Computed values

compound, symmetry, functional, remark, result, measured
TiHfSi2, Pmmm, DFT-PBE, -, ΔE_f -0.47 eV atom⁻¹, -
Fe4NiMgO8, R3m, DFT-r2SCAN, not the ground state, magnetic moment 1.57 μ_B/atom, "Fe4NiMgO8 (alloy, Fd-3m): saturation moment per atom 0.2132 μB (nanostructure, 5 K, SQUID saturation magnetization)"
Mg3Zn5O8, P3m1, PET-OMat-S (machine-learned potential), -, volume per atom 12.3 A^3/atom, -
EuSe, Fm-3m, DFT-PBEsol, -, magnetic moment 3.47 μ_B/atom, saturation moment per atom 3.35 μB (0 K)
fcc Pd, -, DFT-PBEsol, -, density 12.16 g/cm³; mean nearest-neighbour distance 2.739 angstrom; cell parameter a 3.873 angstrom; mean distance between the palladium site and the 12 closest atoms 2.739 angstrom, "density 11.97 g/cm³ (fcc, 293 K), a = 3.882 Å (fcc, 293 K)"
NiCoPt2Si4, Pm, DFT-PBE, -, N(E) within ~0.2 eV of E_F 0.289 states/eV per atom, -
rhombohedral perovskite CsGeI3, -, DFT-PBEsol, -, density 4.875 g/cm³; mean nearest-neighbour distance 3.091 angstrom; cell parameter a 8.248 angstrom; lattice constant c 10.17 angstrom; mean distance between the iodine site and the 2 closest atoms 2.926 angstrom, "a = 8.358, c = 10.61 Å (293 K, diffraction)"
AlB5N5As, Cm, PET-OMat-S+D3(BJ) (machine-learned potential), -, lowest q = 0 optical phonon frequency ν_opt (minus sign if imaginary) 36.33 1/cm, -
Ba2MnMoSe6, I4/m, PET-OMat-S (machine-learned potential), not the ground state, G_H 16.67 GPa; VRH-averaged elastic modulus E 44.42 GPa; C11 99.73 GPa; C12 23.64 GPa; C13 29.46 GPa; C33 50.39 GPa, -
ZrGeO4, I-4m2, SCAN, -, electron effective mass m* 0.59 m₀, -
MgZnAsF, P-6m2, PBE+D3, without LO-TO splitting, highest-frequency Γ mode without LO–TO splitting 321 1/cm, -
PtNbSe4, P21/m, DFT-r2SCAN, -, N(E) within ~0.4 eV of E_F 0.382 states/eV per atom, -